DFT results

| Formula | Space group | System | Method | Remark | Result | measured |
|---|---|---|---|---|---|---|
| CsSi(100) surface | C2/c | - | band alignment in G0W0 (on r²SCAN's bands) | - | ionization energy (G0W0) 2.94 eV; one-shot GW electron affinity at the most stable facet 0.38 eV | - |
| Tl2Si2O7(110) surface | C2/m | - | band alignment in G0W0 (on r²SCAN's bands) | - | ionization energy (G0W0) 8.41 eV; G0W0 electron affinity 5.19 eV | - |
| Tl8Al4Si2Te3Se11(001) surface | P1 | - | band alignment in G0W0 (on r²SCAN's bands) | - | ionization energy (G0W0) 5.46 eV; one-shot GW electron affinity at the most stable facet 3.84 eV | - |
| Ba2ZnAs2S6 | P21 | (100) surface, against: CdTe | band alignment in G0W0 (on r²SCAN's bands) | - | ionization energy (G0W0) 6.22 eV; G0W0 electron affinity 2.95 eV; ΔEc relative to CdTe (G0W0) 1.54 eV; G₀W₀ VBO for holes coming from CdTe -0.06 eV; G0W0 barrier min(Φe, Φh) for injection from CdTe -0.06 eV | - |
| RbPb2I4Br(001) surface | C2/m | - | band alignment in G0W0 (on r²SCAN's bands) | about 1.5 eV more on a face of like energy | ionization energy (G0W0) 6.28 eV; G0W0 electron affinity 2.85 eV; hole driving force for water oxidation (G0W0, pH 7) 1.03 eV | - |
| UVO3(AsO4)(SeO4) | P-1 | (001)-oriented surface, atoms: as cut | band alignment in G0W0 (on r²SCAN's bands) | - | ionization energy (G0W0) 9.45 eV; G0W0 electron affinity 5.78 eV | - |
| CaSnO3(010) surface | Pnma | - | band alignment in G0W0 (on r²SCAN's bands) | from the mean of two faces 1.5 eV apart; about 1.4 eV more on a face of like energy | ionization energy (G0W0) 7.33 eV; one-shot GW electron affinity at the most stable facet 2.46 eV | CaSnO3 (Pnma): ionisation energy = 8.305 eV (film, 12 nm, in situ UPS) |
| KPtAsS2(001) surface | P21 | against: InP | band alignment in G0W0 (on r²SCAN's bands) | - | ionization energy (G0W0) 5.19 eV; G0W0 electron affinity 2.43 eV; G0W0 conduction band offset relative to InP for the most stable surface 2.11 eV; G0W0 valence band offset (hole barrier) from InP at the most stable surface -0.79 eV; G0W0 barrier min(Φe, Φh) for injection from InP -0.79 eV | - |
| CaCdGe2N4(010) surface | Pc | against: water | band alignment in G0W0 (on r²SCAN's bands) | - | ionization energy (G0W0) 5.41 eV; G0W0 electron affinity 2.56 eV; E_CBM − E(H⁺/H₂) at pH 7 (G0W0, vacuum energy scale) 1.46 eV; hole driving force for water oxidation (G0W0, pH 7) 0.15 eV; lower of the G0W0 driving forces for HER and OER on the most stable facet at pH 7 0.15 eV | - |
| GaOF(001) surface | Pmmn | - | band alignment in G0W0 (on r²SCAN's bands) | - | ionization energy (G0W0) 9.81 eV; one-shot GW electron affinity at the most stable facet 4.05 eV | - |
| Y3O3SeF(0001) surface | R-3m | - | band alignment in G0W0 (on r²SCAN's bands) | - | ionization energy (G0W0) 5.81 eV; G0W0 electron affinity 1.70 eV | - |
| LiCd2InS4 | P2/m | (001) surface | G0W0@r²SCAN, with the vacuum from r²SCAN | - | ionization energy (G0W0) 7.63 eV; G0W0 electron affinity 5.16 eV | - |